Computed values

When TiNbMo6 (P4/mmm, tetragonal) is calculated with PBEsol, the density of states within about 0.2 eV of the Fermi level is 0.603 states/eV per atom, the shear modulus (Hill average) is 99.74 GPa, the Young's modulus (Hill average) is 263.8 GPa, the elastic constant C11 is 372.1 GPa, the elastic constant C12 is 210.7 GPa and the elastic constant C13 is 157.1 GPa.
When Pt3AuSn8 (R-3, rhombohedral) is calculated with BEEF-vdW, the calculated band gap is 0.0 eV.
When NbSn2Te3SSe2 (Cm, monoclinic) is calculated with r2SCAN+D3(BJ), the density of states within about 0.2 eV of the Fermi level is 0.242 states/eV per atom, the shear modulus (Hill average) is 12.94 GPa, the Young's modulus (Hill average) is 33.44 GPa and the Poisson's ratio (Hill average) is 0.293.
We ran optB86b-vdW on InSiGe2C3N (Pm, monoclinic) and found that its hole mass (harmonic mean over directions) is 0.522 m_e.
When SnIBr2 (C2/m, monoclinic) (-1% equibiaxial strain in (001)) is calculated with HSE06+D3, the lattice constant a is 7.345 Å, the lattice constant b is 12.26 Å, the lattice constant c is 8.720 Å, the density is 3.645 g/cm³, the mean distance to the nearest neighbour is 2.516 Å and the shortest distance from Br to its first shell of neighbours is 2.469 Å.
We ran PBEsol+DMFT on RuNi2Ga (P4/mmm, tetragonal) (constrained to the FeNi2Ga lattice) and found that its largest lasting moment of a d shell in the paramagnet is 0.255 μB, its largest instantaneous moment of a d shell is 1.490 μB and its mass enhancement of the quasiparticles is 1.575.
When ordered Sn0.25Ge0.75O2 (C2/m, monoclinic) is calculated with mBJ, the calculated band gap is 3.2 eV.
When C4S6 (P21/c, monoclinic) (-2% equibiaxial strain in (010)) is calculated with rVV10, the volume is 19 Å³/atom. In the lab, unstrained C4S6 (P21/c) shows a volume of 19.03 Å³/atom (293 K, diffraction).